Simulation summary

formula; symmetry; system; theory; remark; calculated band gap [eV]; experiment
CrVS₄; P-6m2; +1.5% biaxial strain in the (0001) plane; LDA; -; 0.00; -
GeBi₃SbTe₇; P3m1; +1.2% biaxial strain in the (0001) plane; rev-vdW-DF2; -; 0.26; -
ordered Si₁.₅Ge₀.₅C; Cc; -2.4% biaxial strain in the (001) plane; PBEsol; -; 0.00; -
ScAl₃O₆; R3; -; HSE06; -; 7.21; -
Hg₆S₂Se₃Te; P3m1; -1% biaxial strain in the (0001) plane; HSE06; -; 0.00; -
Pb2SSe; R3m; -; PBE; -; 0.74; PbS0.5Se0.5 (alloy, Fm-3m): band gap 0.33 eV (300 K)
GeSc2Te4; -; sheet; PBE; -; 0.77; -
Re₃S₄Cl; P-1; +3% biaxial strain in the (001) plane; PBE+D3(BJ); -; 1.27; -
FeO; Fm-3m; +2.4% biaxial strain in the (111) plane; LDA; -; 0.00; -
ferroelectric LiTaO3; R3c; +1% biaxial strain in the (0001) plane; PBE0@PBE; -; 6.23; unstrained LiTaO3 (near-stoichiometric ferroelectric LiTaO3, R3c): optical gap 4.7 eV (UV-visible-NIR absorption)
FeP₂S₄; Pnma; at 3 GPa; PBEsol; doubtful; 0.28; -
Sc2InN3; P-3m1; +2% uniaxial strain along [0001]; GW (G0W0 from PBE); -; 1.90; -
BN; P6₃/mmc; started as NiAs type; GW (G0W0 from PBE); -; 2.02; BN (hexagonal layered, P63/mmc): band gap 6.08 eV (two-photon excitation spectroscopy)
Sn₃Si₅C₄Ge₄; P3m1; at 10 GPa; MS2; -; 0.00; -
zinc-blende Si₀.₅Ge₀.₅; -; -0.75% biaxial strain in the (001) plane; PBEsol; -; 0.38; Si0.5Ge0.5 (alloy, amorphous): optical gap 1.43 eV (film, hydrogenated a-Si,Ge:H, about 50 at.% Ge, magnetron sputtered, Tauc plot)
AgIn; C2/m; +3% biaxial strain in the (001) plane, other dimensions held; LDA; -; 0.00; -